Formula, Symmetry, Method, Remark, Formation energy [eV per atom], experiment
CaRu2GeAs, "I4mm, No. 107", DFT-PBEsol, -, -0.60, -
Ti4SiGeW2C8, Cm, OFR2, doubtful: it includes the strain energy of another functional's geometry, -0.02, -
BaTaRhO6, P312, DFT (r2SCAN), -, -2.22, -
Y5LuRu4Ni2, "I4/mmm, No. 139", PET-OMat-S (machine-learned potential), -, -0.36, -
ordered Mg0.5Hg0.5Te, "Pmn21, No. 31", SCAN+rVV10, doubtful: it includes the strain energy of another functional's geometry, -0.54, -
Li3AgPb4Te4F4, "I-42m, No. 121", DFT-PBEsol, -, -1.23, -
MgAg2SiTe3S, Cm, hybrid DFT (HSE06), doubtful: it includes the strain energy of another functional's geometry, -0.45, -
Ca3CoMnO6, "R-3c, No. 167", DFT-PBEsol, -, -2.36, -
SrRuAlO6, P312, hybrid DFT (HSE06), doubtful: it includes the strain energy of another functional's geometry, -1.78, -
Ge2Si2C, Cm, MACE-MPA-0 (machine-learned potential), -, 0.28, -
Fe3Co3Ni, R3m, DFT (r2SCAN), -, 0.01, -
InGaSbAlAs4, "I-4, No. 82", DFT (r2SCAN), -, -0.17, -
Y2NiGe2, "C2/m, No. 12", WC, doubtful: it includes the strain energy of another functional's geometry, -0.90, -
TiNi2, "P63/mmc, No. 194", PET-OMat-S (machine-learned potential), -, -0.37, -
CdH2F4, "Fddd, No. 70", DFT (LDA), doubtful: it includes the strain energy of another functional's geometry, -2.06, -
SrIrZn2, "R-3m, No. 166", r2SCAN+rVV10, doubtful: it includes the strain energy of another functional's geometry, -0.32, -
RbK2H2F, "I4/mmm, No. 139", PET-MAD-S 1.6+D3(BJ) (machine-learned potential), -, -1.20, -
K3ScTa2O9, "P-3m1, No. 164", r2SCAN+D3(BJ)-ATM, -, -2.70, -
Mg4Sc5Al, "P4/mmm, No. 123", DFT (r2SCAN), -, -0.15, -
M-YTaO4, -, DFT (r2SCAN), -, -3.60, "formation enthalpy -2067 kJ/mol, or -3.571 eV/atom (powder, 298 K, oxide melt solution calorimetry)"
CuBiSeTe, R-3m, rev-vdW-DF2, -, -0.16, -
Sr2Pd3ZnSi4, P-4m2, DFT (r2SCAN), -, -0.64, -
CdSn7O8, Amm2, r2SCAN+D3(BJ), -, -1.34, -
Mg2Sc2Ag3, "R-3m, No. 166", r2SCAN+SOC, -, -0.18, -
NiAu2Zn3, "P4/mmm, No. 123", r2SCAN+rVV10, -, -0.22, -
LaAu4, "I4/mmm, No. 139", TM, doubtful: it includes the strain energy of another functional's geometry, -0.48, -
Fe3Co2Ga, C2/m, MACE-MPA-0 (machine-learned potential), -, -0.08, -
Ca2RuH6, "Fm-3m, No. 225", r2SCAN+D3(BJ)-ATM, -, -0.74, -
NbPtSi, "Pnma, No. 62", PET-OMAD-S (machine-learned potential), -, -0.87, -
ScTiN, "Pnma, No. 62", hybrid DFT (HSE06), doubtful: it includes the strain energy of another functional's geometry, -1.31, -
Ba5Ta4O15, P-3m1, SevenNet-0 (machine-learned potential), -, -3.06, -
LaYO3, "P6/mmm, No. 191", DFT-PBEsol, -, -3.30, -